DFT results

DFT-PBE predicts that MgSiN2 (P3m1) (+0.5% biaxial strain in the (0001) plane) has a static relative permittivity of 9.8. In the lab, unstrained MgSiN2 (Pna21) shows a static permittivity of 10 (powder).
DFT-PBE predicts that PtNa2O2 (Immm) (+1.5% uniaxial strain along [001], other dimensions held) has a static relative permittivity of 9.7.
DFT-PBEsol predicts that ZrSnSi2O8 (I-4m2) has a static relative permittivity of 12.1.
DFT-PBE gives BC2N (Pmm2) (+1.5% uniaxial strain along [010]) a static relative permittivity of 7.3.
DFT-PBE predicts that SrCu2O2 (I41/amd) has a static relative permittivity of 15.8.
PBE+D3(BJ) predicts that WMoO4 (Cm) (at 4.5 GPa) has a static relative permittivity of 11.5.
DFT-PBE predicts that GeHf2O6 (C222) has a static relative permittivity of 4.9.
DFT-PBEsol predicts that alpha-cristobalite SiO2 (+2.4% uniaxial strain along [100], other dimensions held) has a static relative permittivity of 4.0. In experiments on unstrained SiO2 (cristobalite, P41212), the static permittivity is 3.81 (ceramic, microwave frequency).
DFT-PBE gives Si2N2O (Cmc21) (-0.5% uniaxial strain along [001]) a static relative permittivity of 6.2. Experiment gives unstrained Si2N2O (Cmc21) a static permittivity of 6.17 (dielectric measurement at 1 MHz).
DFT-PBEsol predicts that AlBN2 (R3m) (+0.5% uniaxial strain along [0001]) has a static relative permittivity of 10.1.
DFT-PBEsol predicts that RbSbF6 (R-3) has a static relative permittivity of 6.1.
DFT-PBEsol predicts that ordered Cd0.5Zn0.5S (P-4m2) (at 3 GPa) has a static relative permittivity of 9.1.
DFT-PBEsol gives AlGa2N3 (Imm2) (+1.5% biaxial strain in the (001) plane, other dimensions held) a static relative permittivity of 10.2.
DFT-r2SCAN predicts that Nb2O5 (Pbam) (-0.5% uniaxial strain along [010]) has a static relative permittivity of 19.4. As measured, unstrained Nb2O5 (amorphous) has a static permittivity of 40.
DFT-PBEsol predicts that InAlLaN3 (P3m1) (remark: doubtful) has a static relative permittivity of 78.4.
PBE+D3(BJ) gives GaSbCl3I3 (P3) a static relative permittivity of 18.6.